At the DFT (PBEsol) level, Cu3Au-type PdAu3 (+3% uniaxial strain along [001]) (remark: without LO-TO splitting) shows a highest zone-center phonon of 175 cm⁻¹.

According to DFT (PBE), Cr2Nb2C3Sn (space group P63/mmc) has a magnetic moment of 0.41 μB per atom.

At the DFT (PBE) level, EuPbS2 (space group R-3m) (-1.5% biaxial strain in the (0001) plane) shows a largest spin moment on one atom of 6.581 μB, an energy relative to the unstrained cell of 3.240 meV/atom and a mean in-plane stress, positive in tension of -1.205 GPa.

At the rev-vdW-DF2 level, WAl3 (space group I4/mmm) shows a density of states within about 0.2 eV of the Fermi level of 0.673 states/eV per atom and a mean Fermi velocity of 3.873 10⁵ m/s.

At the MACE-MPA-0 (machine-learned potential) level, GeSi2C2Sn (space group Imm2) shows a lowest optical phonon at the zone centre (negative if imaginary) of 78.29 cm⁻¹.

According to DFT (PBEsol), AlGa5P6 (space group Cm) has a hole mass (harmonic mean over directions) of 0.226 m_e.

At the DFT (LDA) level, In2CO (space group P3m1) shows a density of states within about 0.2 eV of the Fermi level of 0.189 states/eV per atom and a mean Fermi velocity of 4.337 10⁵ m/s.

According to HSE06@PBE, CaZnO2 (space group R3m) has a calculated band gap of 3.20 eV.

According to PET-MAD-S 1.6 (machine-learned potential), zinc-blende SiGe (space group F-43m) (+2.4% biaxial strain in the (110) plane) has an energy relative to the unstrained cell of 13.09 meV/atom and a mean in-plane stress, positive in tension of 3.892 GPa.

According to DFT (PBEsol), Li2NbBiO6 (space group R3) (-0.8% uniaxial strain along [1-100]) has an electron effective mass of 0.61 electron masses.

At the PBE+D3 level, CsPbCl3 (space group Pnma) shows an energy relative to the Pm-3m structure of 7.48 meV/atom.

At the DFT (PBEsol) level, cubic double perovskite Sr2ZnMoO6 (+0.75% biaxial strain in the (110) plane) shows a volume of 12.5 Å³ per atom. When unstrained Sr2ZnMoO6 (I4/m) is measured, the volume is 12.46 Å³/atom (diffraction).

According to DFT (PBE), Hf6Co7Ga16 (space group Fm-3m) has a volume of 15.0 Å³ per atom.

According to DFT (PBEsol), Ta3NbNi8 (space group P3m1) has a volume of 12.5 Å³ per atom.

At the DFT (PBEsol) level, elpasolite Cs2NaInCl6 (-0.8% biaxial strain in the (001) plane) (remark: without LO-TO splitting) shows a highest zone-center phonon of 289 cm⁻¹. In experiments on unstrained Cs2NaInCl6 (Fm-3m), the highest zone-centre phonon is 294.6 cm⁻¹ (single crystal, Raman spectroscopy).

At the PET-MAD-S 1.6 (machine-learned potential) level, WTeO6 (space group P4/mbm) shows a lowest optical phonon at the zone centre (negative if imaginary) of -197.2 cm⁻¹.

At the PET-OMat-S (machine-learned potential) level, Ba6N2PSb (space group P4/mmm) shows a volume of 33.4 Å³ per atom.

At the PET-OMAD-S (machine-learned potential) level, SnSi3 (space group R3m) (+0.5% uniaxial strain along [11-20]) shows a lowest optical phonon at the zone centre (negative if imaginary) of 63.16 cm⁻¹.

At the DFT (PBE) level, PtNiGeSi (space group Pmn21) (+2.4% biaxial strain in the (100) plane) shows an energy relative to the unstrained cell of 9.179 meV/atom and a mean in-plane stress, positive in tension of 3.793 GPa.

At the PET-OMAD-S (machine-learned potential) level, Rb2ClBr (space group P4/mmm) (+1.5% biaxial strain in the (001) plane) shows an energy relative to the unstrained cell of 1.898 meV/atom and a mean in-plane stress, positive in tension of 0.626 GPa.

According to WC, Ti3Zn (space group Pm-3m) has a calculated band gap of 0.00 eV.

At the PET-OMat-S (machine-learned potential) level, La3FeAl2O9 (space group P4/mmm) (-2.4% biaxial strain in the (001) plane) shows an energy relative to the unstrained cell of 15.36 meV/atom and a mean in-plane stress, positive in tension of -9.770 GPa.

At the GW (G₀W₀@PBE) level, monoclinic InSe shows a calculated smallest direct gap of 1.501 eV. When InSe (rhombohedral, R3m) is measured, the smallest direct gap is 1.35 eV.

At the DFT (PBE) level, SrHgBi (space group P63/mmc) shows a volume of 33.2 Å³ per atom.

At the PET-MAD-S 1.6 (machine-learned potential) level, BaCaTi2O6 (space group P4/mmm) (+1.5% biaxial strain in the (001) plane) shows a volume of 12.3 Å³ per atom.

According to DFT (PBEsol), BeCdZnSe3 (space group P3m1) has a formation energy of -0.60 eV per atom.

According to DFT (PBEsol), Ba2SnTiO6 (space group P4/mmm) has a lattice constant a of 5.732 Å, a lattice constant c of 4.073 Å, a density of 6.667 g/cm³, a mean distance to the nearest neighbour of 2.169 Å, a shortest distance from Sn to its first shell of neighbours of 2.037 Å and a longest distance from Sn to its first shell of neighbours of 2.082 Å.

At the r2SCAN+D3(BJ) level, zinc-blende ZnS (space group F-43m) (-0.5% uniaxial strain along [110]) shows an energy relative to the unstrained cell of 0.191 meV/atom and a uniaxial stress, positive in tension of -0.504 GPa.

According to PBE+D3(BJ), W2S3Se (space group P3m1) has a formation energy of -0.86 eV per atom.

According to HSE06@PBE, Tl3AsS3 (space group R3m) (+2% biaxial strain in the (11-20) plane) has a calculated band gap of 1.42 eV.

According to DFT (r2SCAN), SnGe5Si2 (space group P3m1) (-1% uniaxial strain along [0001]) has a density of states within about 0.2 eV of the Fermi level of 0.053 states/eV per atom, an energy relative to the unstrained cell of 1.256 meV/atom and a uniaxial stress, positive in tension of -1.598 GPa.

At the PW91 level, Cu2InScO4 (space group P2/m) shows an electron effective mass of 0.62 electron masses.